Calculated properties

| formula | space group | system | experimental value | functional | remark | result |
|---|---|---|---|---|---|---|
| MgZn2O3 (110) | C222_1, no. 20 | 8.6-Å-thick slab | - | HISS | - | electron affinity 3.87 eV |
| PtNi2 (001) | Cmcm, no. 63 | 9.2-Å-thick slab | - | GGA-PBEsol | - | surface energy 2.51 J/m^2 |
| Pd6Al5 | C2/m, no. 12 | copper-on-palladium substitution (Cu_Pd) (13-fold site), 1-in-18 replacement | - | HISS | - | density of states within about 0.4 eV of the Fermi energy 0.273 states/eV per atom |
| BaScCuTe3 | Cmcm, no. 63 | - | - | r²SCAN | - | CBM effective mass 0.58 m0 |
| La2ScPt4Al3 | P-4m2, no. 115 | neutral scandium-on-platinum antisite (Sc_Pt) (site 1 of 3), 30-atom host supercell | - | r²SCAN | - | density of states within about 0.4 eV of the Fermi energy 0.705 states/eV per atom |
| CoCu2Al2 (110) | I4mm, no. 107 | 4.2-Å-thick slab | - | HSE | - | WF 4.57 eV |
| 1T-VS2 | - | tellurium-on-vanadium substitution (Te_V), 25% Te-doped | - | rVV10 | - | lattice parameter a 3.505 angstrom; lattice parameter c 5.643 angstrom; average distance from the dopant site to its 6 nearest neighbors 2.616 angstrom; ΔV_atom/V_atom 13.34 % |
| MnCuSn2S6 | Pm, no. 6 | - | - | rMS-RPBEl | - | density of states within about 0.4 eV of the Fermi energy 0.220 states/eV per atom; DOS spin polarization near EF 25.48 %; maximum local spin moment 4.096 μB |
| In3Al2PSb4 | R3m, no. 160 | - | - | PBEsol+D3 | doubtful: it includes the strain energy of another functional's geometry | formation energy from the elements -0.10 eV per atom |
| Ti5Nb3CN7 | Cm | Mo substituting for Nb (site 2 of 2), 1 in 6 | - | MACE-MPA-0 (machine-learned potential) | - | ΔE_sub 1.22 eV |
| kesterite AgCuZnSnSe4 | - | germanium-on-tin substitution (Ge_Sn), 1-in-4 replacement | - | MACE-MPA-0 (machine-learned potential) | - | ΔE_sub 0.42 eV |
| Y6C2N | C2/m, no. 12 | neutral vacant carbon site (Va_C), 36-atom host supercell | - | optPBE-vdW | doubtful: the average over energy may be far from the value at the Fermi level itself, and can even change the other way | density of states within about 0.4 eV of the Fermi energy 0.871 states/eV per atom |
| Al | Fm-3m | - | volume 16.60 Å³/atom (diffraction) | GGA-PBEsol | - | mean atomic volume 16.2 A^3/atom |
| LaFe2Si | R3m, no. 160 | - | - | GGA-PBEsol | - | bulk modulus K 110 GPa |
| WRh8 | - | film with its surfaces parallel to the (110) planes, film thickness ~11 Å, {100}-oriented with respect to the parent cubic axes, Co in place of the outermost Rh | - | HSE | doubtful: the result may owe much to the strain of another method's geometry | density of states within about 0.2 eV of the Fermi energy 0.436 states/eV per atom; DOS spin polarization near EF 9.65 %; maximum local spin moment 2.382 μB |
| SrAgCrSe3 | P21/m | Br substituting for Se (next to 3 Ag and 1 Cr), 16.7% Br | - | GGA-PBEsol | - | total magnetization of the cell 7 μB; maximum local spin moment 3.228 μB |
| La4CSe3 | P2/c, no. 13 | - | - | r²SCAN | - | density of states within about 0.4 eV of the Fermi energy 0.386 states/eV per atom |
| BaMgAu (101) | P4/nmm, no. 129 | 7.9-Å-thick slab | - | WC | - | WF 3.33 eV |
| Y4SiPTe2 | P2/m, no. 10 | indium-on-silicon substitution (In_Si), 1-in-4 replacement | - | DFT-LDA | doubtful: it includes the strain energy of another functional's geometry | ΔE_sub 1.44 eV |
| LaO (110) | I-43m, no. 217 | 10.5-Å-thick slab | bulk LaO (NaCl type, Fm-3m): band gap 0 eV (metallic, no gap) | HSE | - | calculated band gap 0.00 eV |
| BaSrSnO4 | Cmcm, no. 63 | - | - | GGA-PBEsol | - | calculated band gap 2.78 eV |
| YbH2O2Cl | P2_1/m, no. 11 | hafnium-on-ytterbium substitution (Hf_Yb), 12.5% Hf-doped | - | r2SCAN-L | - | density of states within about 0.4 eV of the Fermi energy 0.104 states/eV per atom |
| ordered InP0.8Sb0.2 (010) | Cm, no. 8 | 8.5-Å-thick slab | - | MS-B86bl | - | electron affinity 3.62 eV |
| InAlPAs | I2_12_12_1, no. 24 | antimony-on-arsenic substitution (Sb_As), 1-in-10 replacement | - | optB86b-vdW | - | calculated largest gap near EF 1.097 eV; calculated HOMO-LUMO energy gap ΔEHL 1.097 eV |
| Lu2O2Se (11-20) | P-3m1, no. 164 | 7.4-Å-thick slab | - | PBEsol+D3 | doubtful: it includes the strain energy of another functional's geometry | surface energy 1.54 J/m^2 |
| NiAl6 (10-11) | R-3, no. 148 | 13.8-Å-thick slab | - | r2SCAN+rVV10 | - | density of states within about 0.2 eV of the Fermi energy 0.362 states/eV per atom |
| MgZn6O7 | R3 | neutral H interstitial, 28-atom cell | - | GGA-PBEsol | - | calculated largest gap near EF 0.880 eV; calculated HOMO-LUMO energy gap ΔEHL 0.000 eV |
| ordered Mg0.75Zn0.25Pt | I4/mmm, no. 139 | - | - | HLE17 | - | density of states within about 0.4 eV of the Fermi energy 0.235 states/eV per atom |
| Ti4MoN4 (101) | I4/m, no. 87 | 10.7-Å-thick slab | - | HISS | doubtful: it includes the strain energy of another functional's geometry | surface energy 2.83 J/m^2 |
| Ta4Os3Ru | C2, no. 5 | - | - | r²SCAN | - | formation energy from the elements -0.25 eV per atom |
| FeNi2 (110) | I4/mmm, no. 139 | 8.7-Å-thick slab | - | DFT-LDA | - | density of states within about 0.2 eV of the Fermi energy 1.110 states/eV per atom; DOS spin polarization near EF -52.89 %; maximum local spin moment 2.883 μB |
| AmCl3 (0001) | P6_3/m, no. 176 | 8.2-Å-thick slab | - | HSE03 | doubtful | electron affinity 5.51 eV |